DFT results

Ge6 Ti2 W1(001) (space group C222), 13.4 Å film by PBEsol => average nearest-neighbour interatomic distance 2.602 Å, geometric slab thickness excluding atomic radii 11.35 Å, closest atom–atom distance 2.563 Å
Al6O (space group R-3m), F substituting for O, 1 in 4 by r2SCAN => cell parameter a 7.395 Å, c 19.24 Å, average distance from the dopant site to its 3 nearest neighbors 1.956 Å, relative change in volume per atom 1.099 %
MgZnO2 (space group P3m1), (11-20) surface, 8.2 Å film by rigid-ion Morse (force field) => surface formation energy 1.27 J/m²
Co1 Rh1 (space group P$\bar{6}$m2) by rSCAN => net spin moment 1.34 Bohr magnetons per atom
Ag1 Se2 Y1(11$\bar{2}$0) (space group P3m1), 4.1 Å film by LDA => average nearest-neighbour interatomic distance 2.577 Å, geometric slab thickness excluding atomic radii 2.671 Å, closest atom–atom distance 2.528 Å
Ag1 Ti2(001) (space group I4/mmm), 18.1 Å film by WC => computed band gap E$_{g}$ 0.00 eV
C2 N3 Ta2 W3 (space group P3m1) by PBE => electronic DOS in a window of about ±0.4 eV centered on the Fermi energy 0.176 states/eV per atom
antiferrodistortive SrTiO$_{3}$ by PBEsol => computed max. energy gap near E$_{F}$ 1.979 eV, computed electronic gap between occupied and empty levels 1.979 eV; vs experimental value: band gap 3.2 eV (single crystal, 4.2 K, spectroscopic ellipsometry)